Calculated properties

Compound, Symmetry, Case, Method, Remark, Result, experiment
BiYCaSrO₆, P1̄, element: O, r2SCAN, -, energy of a vacancy of O in a face 0.79 eV, -
Zn₄CdSe₄S, Imm2, -, DD-RSH-CAM with spin-orbit coupling, -, calculated excess of the least direct gap over the band gap by DD-RSH-CAM 0.00 eV, -
PtAgAsS₂, Cmc2₁, -, a fit to the RPA's screening (on r2SCAN's bands), -, inverse range of the screening 1.31 Å⁻¹, -
YLiSiO₄, P2₁/c, -, an estimate of Ce³⁺'s light (PBEsol ΔSCF and a learned potential's force constants), -, estimated Stokes shift of Ce³⁺ 0.34 eV; estimated width of each of Ce³⁺'s two emission bands at 300 K 235 meV, -
urusovite CuAlO₅As(1 0 2̄) slab, -, -, r2SCAN, -, surface energy 0.78 J/m², -
In₂SbP(1 1 0) slab, I4̄2d, -, RPBE, "on (110), C nearest to In, O to P, at a higher saddle than the lowest, with the bond at 1.76 Å", transition-state energy for splitting CO2 in RPBE 1.88 eV, -
Hf₅Y₃N₈, R3̄m, -, r2SCAN, -, volume 12.5 Å³ per atom, -
RbO2, Immm, -, r2SCAN, -, formation energy -0.94 eV per atom, "RbO2 (I4/mmm): formation enthalpy = -66.6 kcal/mol, or -0.963 eV/atom (single crystal, 298 K)"
Ba3Ir2Ga, P21/c, -, r2SCAN, -, bulk modulus 33 GPa, -
ScHf7O16, Fm-3m, -, r2SCAN0, -, density 10.05 g/cm³, -
Zr₄CuS₈, P3m1, -, r2SCAN, -, volume 21.7 Å³ per atom, -
beta-OsP₄, P1̄, -, HSE06, -, calculated least direct gap 2.26 eV; calculated band gap with spin-orbit coupling 2.00 eV; density 6.75 g/cm³, "band gap = 0.6 eV (h, triclinic, powder, 450 to 500 K, thermal gap, twice the resistivity activation energy, resistivity vs temperature), density = 6.73 g/cm³ (h (triclinic), 298 K, X-ray density)"
Mg₇Ca₂₄LiO₃₂, Fmmm, -, r2SCAN0, -, formation energy -3.00 eV per atom, -
Cu₂YTe₃, C2/m, element: Cu, "r2SCAN+rVV10, harmonic", -, "lowest optical phonon at Γ (negative if imaginary) by r2SCAN 37 cm⁻¹; highest phonon at Γ without the LO shift by r2SCAN 198 cm⁻¹; lowest phonon among the waves that double the cell (negative if imaginary) by r2SCAN 16 cm⁻¹; most imaginary phonon (negative, or 0 if there is none) by r2SCAN 0 cm⁻¹; top of the phonon spectrum by r2SCAN 201 cm⁻¹; mean phonon frequency by r2SCAN 119 cm⁻¹", -
ScAgSr₂O₄, P4/mmm, -, r2SCAN, -, formation energy -2.68 eV per atom, -
Rh₂ZrSi₂, I4/mmm, -, r2SCAN, -, formation energy -1.05 eV per atom, -
Sc₂LiO, R3̄m, -, r2SCAN, -, magnetic moment 0.00 μB per atom, -
InBiTe₃, P2₁/m, -, r2SCAN+rVV10, -, volume 39.0 Å³ per atom, -
calcite-type AlBO₃(101̄4) slab, -, -, r2SCAN+rVV10, -, surface energy 1.29 J/m², -
sulvanite VCu₃S₄, -, -, r2SCAN, -, formation energy -0.72 eV per atom, -
AlZr₆Te₂(101̄0) slab, P6̄2m, -, PBEsol, -, surface energy 1.31 J/m², -
WZ GaAs(213̄0) slab, -, -, r2SCAN+rVV10, -, surface energy 0.77 J/m², "GaAs (F-43m): surface energy = 0.76 J/m² ((110) face, fracture surface energy)"
Rh₆La₂P, Fm3̄m, -, r2SCAN, -, shear modulus 37 GPa; Young's modulus 102 GPa, -
Ga₄Pt₄Rb, I4/m, -, r2SCAN, -, bulk modulus 91 GPa, -
BeP₂, C2/c, Cr-for-P substitution (CrP), "r2SCAN, against HSE06's band edges", -, "defect's acceptor level, above the valence-band top 1.45 eV", -
ZnMg₂As₂, P3m1, -, r2SCAN, -, volume 20.0 Å³ per atom, -
Sc₁₇SrB₃₆, R3̄m, -, r2SCAN, -, magnetic moment 0.00 μB per atom, -
HgAg₂SiSe₄, I4̄2m, -, r2SCAN+rVV10, -, volume 25.4 Å³ per atom, -
A15 V3Ge, Pm-3n, -, PBEsol, -, shear modulus 49 GPa; Young's modulus 135 GPa, -
ZnYCsTe₃, Cmcm, -, HSE06, -, calculated least direct gap 2.14 eV, -
HfTe₂, P3̄m1, -, optB86b-vdW, -, density 8.05 g/cm³; energy above competing phases -92 meV/atom; states at Fermi level 0.29 per eV per atom, -
MgSr₂BaSi₂O₈(0001) slab, P3̄m1, -, r2SCAN, -, surface energy 1.10 J/m², -